compound; space group; case; method; remark; result; experiment
CrNSiTi; R3m, rhombohedral; -; PBEsol; -; calculated bandgap 0.00 eV; -
AlAs2In; P3m1, trigonal; -; LDA; -; average DOS within approximately ±0.4 eV of the Fermi level 0.226 states/eV per atom; -
ilmenite-type LiO3Ta; -; -; revPBE; doubtful; CBM effective mass 2.76 m₀; -
Al2InO6Sc; R3, rhombohedral; -; PBEsol; -; CBM effective mass 0.38 m₀; -
AlO4Ta; R-3m, rhombohedral; -; PBE; -; "crystal density 7.755 g/cc; mean distance to the closest neighbouring atom 2.064 Å; lattice parameter a 3.514 Å; c 16.34 Å; average of the 8 shortest interatomic distances from the Al site 2.134 Å"; AlO4Ta (alumotantite, Pbcn): density 7.47 g/cm³
Hf2KO6Sc; I-42m, tetragonal; -; PBEsol; -; "crystal density 7.166 g/cc; mean distance to the closest neighbouring atom 2.141 Å; lattice parameter a 5.507 Å; c 8.205 Å; average of the 6 shortest interatomic distances from the Hf site 2.070 Å"; -
CoFe4Pt3; I4/mmm, tetragonal; +1.2% biaxial strain parallel to (001); PBE; -; mean atomic volume 13.5 Å³/atom; -
AlGaN2; P3m1, trigonal; +1.5% biaxial strain parallel to (0001); PBE+D3(BJ); doubtful: it includes the strain energy of another functional's geometry; strain energy E_s 4.764 meV atom⁻¹; -
S3Sb4Se3; Pmn21, orthorhombic; -0.8% biaxial strain parallel to (010); PBE0@PBE; -; calculated bandgap 1.96 eV; S3Sb4Se3 (alloy, Pnma): band gap 1.33 eV (nanostructure, optical absorption)
AuHgSn8; C222; -0.8% uniaxial strain along [100]; PET-MAD-S 1.6 (machine-learned potential); -; "strain energy E_s 0.208 meV atom⁻¹; axial stress under uniaxial loading (tensile positive) -0.314 GPa"; -
BaCaO6Ti2; Pmm2, orthorhombic; +4.5% strain along the [010] axis, no transverse cell relaxation; r2SCAN; -; calculated bandgap 2.31 eV; -
CdHg4Te5; I-4m2, tetragonal; -1.5% biaxial strain parallel to (100); PBE; -; "strain energy E_s 3.152 meV atom⁻¹; mean in-plane normal stress in the tension-positive convention -0.898 GPa"; -
Fe4In2NbTa; R-3m, rhombohedral; -; revPBE; -; mean atomic volume 14.8 Å³/atom; -
CoIn2Ni; P4/mmm, tetragonal; -2.4% biaxial strain parallel to (001); MACE-MPA-0 (machine-learned potential); -; lowest q = 0 optical phonon frequency ν_opt (minus sign if imaginary) 105.0 cm-1; -
Ge2NiPd; Pmn21, orthorhombic; +0.75% biaxial strain parallel to (001); PBEsol; -; "largest Ni–ligand distance in the first coordination shell 2.930 Å; out-of-plane strain ε_⊥ for the (001) orientation -0.811 %"; -
Li5O5Ta; C2/m, monoclinic; uniaxially strained by +0.8% along [100]; PBE; -; "strain energy E_s 0.188 meV atom⁻¹; axial stress under uniaxial loading (tensile positive) 1.121 GPa"; -
O9Ta2Te2; Fdd2, orthorhombic; -; r2SCAN; -; CBM effective mass 0.91 m₀; -
α′-Ga2S3; Cc, monoclinic; -; PBEsol; -; "lowest q = 0 optical phonon frequency ν_opt (minus sign if imaginary) 67.86 cm-1; average high-frequency dielectric constant 6.295; directionally averaged long-wavelength refractive index 2.509"; Ga2S3 (γ, F-43m): electronic permittivity 5.8 (298 K, infrared reflectivity)
Li2ZnGe; Cmcm; -; SevenNet-0 (machine-learned potential); -; heat of formation -0.30 eV per atom; -
K4P2Zn; C2221, orthorhombic; +4.5% biaxial strain parallel to (001); PET-OMAD-S+D3(BJ) (machine-learned potential); -; mean atomic volume 30.3 Å³/atom; unstrained K4P2Zn (R-3m): volume 34.53 Å³/atom (diffraction)
HfO6TaTi; Imm2, orthorhombic; -; r2SCAN; -; heat of formation -3.25 eV per atom; -
Mo4S3Se5; Pm, monoclinic; +1% strain along the [100] axis, no transverse cell relaxation; GFN1-xTB (tight binding); doubtful: it relaxed to a cell whose proportions differ from the given one's by over 8%; "harmonic mean of the directional hole effective masses 1.184 m₀; strain energy E_s 0.796 meV atom⁻¹; axial stress under uniaxial loading (tensile positive) 1.300 GPa"; -
MoS2; -; sheet, +1% uniaxial strain along a shortest lattice vector, other dimensions held; LDA; -; "strain energy E_s 1.298 meV atom⁻¹; uniaxial stress (tension positive) 1.441 N/m"; -
C8Ge7Si; P3m1, trigonal; -; rev-vdW-DF2; -; heat of formation 0.66 eV per atom; -
Al2LuO6Y; P-3m1, trigonal; -; LDA; -; harmonic mean of the directional hole effective masses 1.238 m₀; -
WSeTe; P-6m2; +3% biaxial strain in the (0001) plane, other dimensions held; vdW-DF-cx; -; calculated bandgap 0.27 eV; -
I3LiPb; Pm-3m, cubic; -; PBEsol0; -; calculated minimum direct energy gap 2.489 eV; -
Ga4TeSe2S; P3m1; P3m1 order with 12% unlike pairs; r²SCAN+D3(BJ); -; calculated bandgap 0.77 eV; -
B3EuMo; P21/m, monoclinic; -; PBE+U; -; calculated band gap on the k-point mesh, which may exceed the true gap (0 if below 0.1 eV) 0.00 eV; -
perovskite F3KMg; -; -; PBE; -; mean atomic volume 13.3 Å³/atom; volume 12.70 Å³/atom (diffraction)
Ba2O6TiZr; P4/mmm, tetragonal; -1.5% strain along the [001] axis, no transverse cell relaxation; PET-OMat-S+D3(BJ) (machine-learned potential); -; "strain energy E_s 3.083 meV atom⁻¹; axial stress under uniaxial loading (tensile positive) -4.867 GPa"; -
GeSiO4; P21; +3% uniaxial strain along [100]; PBE+D3; -; harmonic mean of the directional hole effective masses 2.859 m₀; -